formula & experimental value & theory & empirically estimated Vickers hardness [GPa] & longitudinal sound velocity vl (polycrystalline) [km s⁻¹] & S-wave velocity of the polycrystalline material [km s⁻¹] & Debye temperature derived from elastic moduli [K] \\
\hline
GaSb & Knoop hardness 4.5 GPa, longitudinal speed of sound 4.3 km/s, transverse speed of sound 2.52 km/s, Debye temperature 274 K (zincblende, 200 K, calorimetric) & DFT-LDA & 5.039 & 4.186 & 2.414 & 263.5 \\